Crystal, Space group, Method, Result, measured
HfTiCN, "P3m1, no. 156", PET-OMAD-S (machine-learned potential), bulk modulus 221 GPa, -
RbAgCl₂, "P4/mmm, no. 123", PBEsol, elastic Debye temperature 175.5 K, -
LiPt5, P6/mmm, revPBE, formation energy -0.13 eV/atom, -
LiI, P63mc, PBE+SOC, volume 34.5 Å³/atom, LiI (Fm-3m): volume 27.00 Å³/atom (diffraction)